DFT results

Within GGA-PBEsol, CaTe$_{2}$O$_{5}$ (space group P2$_{1}$/c) is found to have an electronic permittivity of 3.92.
NbTbBa$_{2}$O$_{6}$ (space group I4/m) was studied in HSEsol, where its electronic permittivity equals 4.28.
SrGeO$_{3}$ (space group Pm-3m) was studied in r2SCAN+D3, where its electronic permittivity equals 4.23.
cubic TiEuO$_{3}$ was studied in HSEsol, where its electronic permittivity equals 7.49. Experiment gives it an electronic permittivity of 5.88 (perovskite, ceramic, 300 K, infrared reflectivity above phonon frequencies).
delafossite AlCuO$_{2}$ (space group R-3m) (geometry optimized at the r²SCAN-D4 level) was studied in r²SCAN, where its electronic permittivity equals 5.27. In the lab, it shows an electronic permittivity of 3.6 (single crystal, along c, refractive index from interference fringes).
Ga$_{5}$Y$_{3}$O$_{12}$ garnet was studied in r2SCAN0, where its electronic permittivity equals 3.50. As measured, Ga5Y3O12 (Ia-3d) has an electronic permittivity of 3.72 (garnet).
Within RPBE, rhombohedral KIO$_{3}$ (remark: it relaxed far from the starting structure) is found to have an electronic permittivity of 2.78.
Within RPBE, hexagonal perovskite Ta$_{4}$Ba$_{5}$O$_{15}$ is found to have an electronic permittivity of 4.61.
KF (space group Fm-3m) (on the r2SCAN structure) was studied in GGA-PBEsol (remark: on the structure from r²SCAN), where its electronic permittivity equals 2.02. In the lab, it shows an electronic permittivity of 1.85.
cristobalite-type BPO4 (space group I-4) was studied in r2SCANh, where its electronic permittivity equals 2.49. In the lab, it shows an electronic permittivity of 2.7 (tetragonal I-4, single crystal, in the basal plane, 300 K, FTIR reflectivity).
orthorhombic I (space group Cmce) (on the r2SCAN+rVV10 structure) was studied in r2SCAN+rVV10 with independent particles and HSE06's gap, where its electronic permittivity equals 9.85.
Within PBE+D3, scheelite-type MoBaO$_{4}$ is found to have an electronic permittivity of 3.56.
Ca$_{4}$GdO$_{10}$B$_{3}$ (space group Cm) was studied in HSE06+D3, where its electronic permittivity equals 2.93.
Within revPBE+D3, In$_{2}$HgTe$_{4}$ (space group I-42m) is found to have an electronic permittivity of 12.4. In experiments on it, the electronic permittivity is 8.57 (defect stannite, single crystal, in the basal plane, 300 K, infrared reflectivity).
Within HSE06+D3, TiMgLa$_{2}$O$_{6}$ (space group P2$_{1}$/c) is found to have an electronic permittivity of 4.50.
Within r2SCAN with spin-orbit coupling, by independent particles and with the shift to HSE06's gap, γ-CuI (space group F-43m) (on the r2SCAN+rVV10 structure) is found to have an electronic permittivity of 5.31. Experimentally, CuI (F-43m) has an electronic permittivity of 5.5 (zincblende).
perovskite MgKF$_{3}$ (space group Pm-3m) was studied in GGA-PBEsol, where its electronic permittivity equals 2.12. When MgKF3 (Pm-3m) is measured, the electronic permittivity is 1.85 (single crystal, infrared reflectivity at room temperature).
WMnO4 (space group P2/c, no. 13) was studied in HSEsol, where its electronic permittivity equals 4.83. When it is measured, the electronic permittivity is 5.59 (monoclinic wolframite-type, single crystal, along a, 10 K, polarized infrared reflectivity).
Within HSEsol, X2-Y2SiO5 (space group C2/c) is found to have an electronic permittivity of 3.20. In experiments on it, the electronic permittivity is 3.12 (middle principal value, infrared generalized ellipsometry).
alpha-CuN$_{3}$ was studied in r²SCAN, where its electronic permittivity equals 5.41.
Within HSEsol, zinc-blende GaSb is found to have an electronic permittivity of 13.8. Measurements on GaSb (F-43m) find an electronic permittivity of 14.44.
Mg3(BO3)2 (space group Pnnm) was studied in LDA, where its electronic permittivity equals 2.93.
tetragonal spinel LiZnNbO4 (space group P4322) was studied in r2SCAN0, where its electronic permittivity equals 3.77.
Within r²SCAN, B1 BaSe is found to have an electronic permittivity of 4.75. Measurements on BaSe (Fm-3m) find an electronic permittivity of 4.9 (rock-salt).